## NaCoVSe3 [P21/m]
r²SCAN results
average volume per atom: 20.4 Å³ per atom

## rhombohedral ZnCr2SnO6 [R3]
r2SCAN+U results
ratio of bulk modulus to shear modulus: 2.14
longitudinal sound velocity: 7.42 km/s
S-wave velocity V_S: 3.98 km/s
average speed of sound: 4.44 km/s
Debye temperature (Θ_D): 604 K
minimum lattice contribution to the thermal conductivity: 1.8 W/(m·K)

## orthorhombic LaNi5Ga2 [Immm]
r²SCAN results
hyperbolic window width: 0.00 eV
avg. Im ε_inter for λ from 800 to 2500 nm: 43

## LiV2O2F3 [Cc]
HSE06 results
calculated min. direct gap: 2.69 eV

## K2PbUSe4 [P2/m]
r2SCAN+rVV10 results
formation energy per atom: -1.38 eV atom⁻¹

## tetragonal BeGeN2 [I-42d]
HSE06 results
calculated min. direct gap: 4.51 eV
calculated band gap including spin-orbit coupling: 4.46 eV
experiment: BeGeN2 (Pmc21): band gap = 4.9 eV (powder, diffuse reflectance)

## Tl2Cu2MnBr6 [C2/m]
HSE06 results
calculated min. direct gap: 3.23 eV
calculated band gap including spin-orbit coupling: 3.13 eV

## monoclinic Sr3Ga2Sb4 [C2/c]
r2SCAN+rVV10 results
m_h* (20° from c*): 0.14 m₀
hole eff. mass (20° from a): 0.44 m₀
m*_h,b: 0.45 m₀

## MgTi6S12 [C2/m]
r²SCAN results
ρλ along the worst axis: 144 ×10⁻¹⁶ Ω m²

## monoclinic CsRb(IO3)2 [Pm]
r²SCAN results
m_e* (DOS): 0.66 m₀
N_C (300 K): 1.3e+19 cm⁻³
energy distance from the lowest conduction band to the next: 0.33 eV
hole mass: 0.97 m₀
m*_DOS,h: 0.94 m₀
effective density of states at the valence band edge at room temperature: 2.3e+19 cm⁻³

## La2CrNpS6 [P21/c]
r²SCAN results
neptunium 5f occupation number per atom: 4.2
mean energy of the filled neptunium 5f states measured from the valence band edge: -0.55 eV
sulfur 3p occupation number per atom: 4.6
mean energy of the filled sulfur 3p states measured from the valence band edge: -3.27 eV

## Cu8Zn2Ge [C2/m]
r²SCAN results
stiffness coefficient c11: 225 GPa
stiffness coefficient c12: 131 GPa
stiffness coefficient c13: 80.8 GPa
stiffness coefficient c22: 177 GPa
stiffness coefficient c23: 127 GPa
stiffness coefficient c33: 231 GPa

## orthorhombic zinc selenate [Pmn21]
r²SCAN results
hole eff. mass (a direction): 2.3 m₀
m_h* along c: 4.9 m₀
m*_h,b: 5.2 m₀

## orthorhombic LuPtSi [Pnma]
r²SCAN results
average volume per atom: 17.7 Å³ per atom

## zirconium thallium carbide MAX phase
r²SCAN results
color coordinate L*: 77
CIELAB a* (+ red, − green): -2
colour coordinate b*: 5
CIELAB chroma C*: 5

## NiPdZn2 [P4/mmm]
r²SCAN results
ħω_p: 6.52 eV
square root of the mean-square Fermi velocity: 9.36 ×10⁵ m/s
product of resistivity and mean free path: 11.2 ×10⁻¹⁶ Ω m²
lowest plasma frequency ω_p: 5.52 eV
largest principal value of ω_p: 8.15 eV
product of bulk resistivity and mean free path (ρ_0λ) along the optimal axis: 7.14 ×10⁻¹⁶ Ω m²